Crystal  Space group  Method  Cell volume per atom [A^3/atom]  experimental value
Ni3Ti-type TiPd3  -  MEAM (force field)  14.9  TiPd3 (Pm-3m): volume = 13.94 Å³/atom (diffraction)
3R-MoSe2  R3m  PBE+D3(BJ)  19.6  -
ilmenite TiCoO3  -  PBE  10.4  volume = 10.27 Å³/atom (diffraction)
ordered Ga1.5Al0.5O3  R3  SevenNet-l3i5 (machine-learned potential)  9.7  -
Na2MgSeS  I212121  PBEsol  26.0  -
YTaBr7Cl  P1  SevenNet-l3i5+D3(BJ) (machine-learned potential)  32.1  -
rock-salt tin selenide  -  PBE  27.6  volume = 27.27 Å³/atom (diffraction)
NaLaTe2  R-3m  PET-OMat-S+D3(BJ) (machine-learned potential)  33.0  -
CaLaIn2  I4/mmm  PET-OMat-S (machine-learned potential)  30.0  -
Pd2NiIr5Si8  Cm  r²SCAN  14.1  -
MnP-type platinum monogermanide  Pnma  PBE  16.9  volume = 16.08 Å³/atom (diffraction)
Ni3Ga2Sb2  C2/m  PBE  17.3  -